Calculations on GaIn$_4$N$_5$ (R3m, no. 160) with DFT (LDA) yield a mean atomic volume of 14.5 Å3/atom.
Experimentally, GeO2 (P42/mnm) has a volume of 9.22 Å³/atom (diffraction). With DFT (LDA), we obtain for β-quartz germanium dioxide a mean atomic volume of 15.9 Å3/atom.
Calculations on In$_2$Sc$_2$YN$_5$ (Immm, no. 71) ((001) in-plane biaxial strain of +1.6%) with DFT-r2SCAN (remark: without LO-TO splitting) yield a highest Γ-point phonon frequency of 596 cm-1.
With DFT-r2SCAN, we obtain for MoVTaO$_8$ (Cm, no. 8) ((100) in-plane biaxial strain of -1.5%) a direction-averaged hole mass m$_h$ (harmonic mean) of 2.163 m_0, a strain energy of 5.398 meV per atom and a ⟨σ$_∥$⟩ (tension positive) of -4.106 GPa.